alpha-PbO2
functional: HSE
calculated minimum direct band gap: 0.155 eV

SrCaTi2O6 [Fm-3m]
functional: r²SCAN
calculated minimum direct band gap: 2.328 eV

ordered Mg0.5Zn0.5O [Pc]
functional: HSE06@PBE
calculated minimum direct band gap: 3.718 eV
observed: Mg0.5Zn0.5O (alloy, P63mc): band gap = 4.5 eV (film)

SnGe3Si2N8 [Pm], biaxially strained by +3% in the (001) plane, cell otherwise fixed
functional: HSE06@PBE
calculated minimum direct band gap: 3.097 eV

Cs6OBr4 [R-3c], same cell size and shape as Cs6OCl4
functional: HSE06@PBE
calculated minimum direct band gap: 3.322 eV

thortveitite-type Mg2As2O7 [C2/m], -1.6% uniaxial strain along [100]
functional: HSE06@PBE
calculated minimum direct band gap: 5.172 eV

WMoSe4 [Pmmn], +0.5% uniaxial strain along [010]
functional: HSE06+D3(BJ)-ATM
calculated minimum direct band gap: 1.605 eV
observed: unstrained WMoSe4 (alloy, P63/mmc): smallest direct gap = 1.6 eV (80 K, reflectance)

rock-salt BN
functional: HSE06@PBE
calculated minimum direct band gap: 7.353 eV
observed: BN (hexagonal (h-BN), P63/mmc): smallest direct gap = 6.45 eV (film, doped, 300 K, photocurrent excitation spectroscopy)

Al2BN3, ultrathin sheet, biaxial strain ε∥ = +2%
functional: HSE06@PBE
calculated minimum direct band gap: 4.246 eV

NaMgAs [P4/nmm], uniaxial strain ∥ [001]: -1.5%
functional: HSE06@PBE
calculated minimum direct band gap: 1.705 eV

zinc-blende SiC
functional: B3LYP
calculated minimum direct band gap: 6.373 eV
observed: smallest direct gap = 6.0 eV (cubic, 300 K)

pyrochlore Lu2Zr2O7 [Fd-3m]
functional: GGA-PBEsol
calculated minimum direct band gap: 2.260 eV

InGaPAs [Pm]
functional: HSE06@PBE
calculated minimum direct band gap: 1.038 eV

HfSnSi2O8 [I-4m2]
functional: WC
calculated minimum direct band gap: 2.510 eV

SbSeS [C2/m]
functional: HSE06@PBE
calculated minimum direct band gap: 1.441 eV

AlNbO4 [P-4m2]
functional: HSE03
calculated minimum direct band gap: 3.264 eV

BaPbHf2O6 [P4/mmm]
functional: r²SCAN+SOC
calculated minimum direct band gap: 3.142 eV

Sn2GeSi3N8 [Pm], biaxially strained by +2.25% in the (001) plane, cell otherwise fixed
functional: HSE06@PBE
calculated minimum direct band gap: 3.134 eV

Li3PO4 [Pmn2_1], same cell size and shape as Li3VO4
functional: r²SCAN
calculated minimum direct band gap: 6.187 eV
observed: unstrained Li3PO4 (Pnma): optical gap = 8.37 eV (single crystal, 78 K, optical absorption edge at K = 100 cm-1)

InGa2AlAs4 [Cm], uniaxial strain ∥ [001]: -1.5%
functional: GGA-PBE
calculated minimum direct band gap: 0.627 eV

Ba2ScNbO6 [Pmm2], +2.4% isotropic strain within the (010) plane
functional: rev-vdW-DF2
calculated minimum direct band gap: 1.634 eV

ceria (CeO2), uniaxial strain ∥ [110]: -2%
functional: HSE
calculated minimum direct band gap: 3.589 eV
observed: unstrained CeO2 (fluorite, Fm-3m): smallest direct gap = 3.37 eV (powder, diffuse reflectance)

Ga3Al5N8 [Cm]
functional: GGA-PBE
calculated minimum direct band gap: 3.291 eV

2H delafossite CuGaO2
functional: GGA-PBE
calculated minimum direct band gap: 1.719 eV
observed: CuGaO2 (Pna21): band gap = 1.47 eV (powder, diffuse reflectance absorption edge)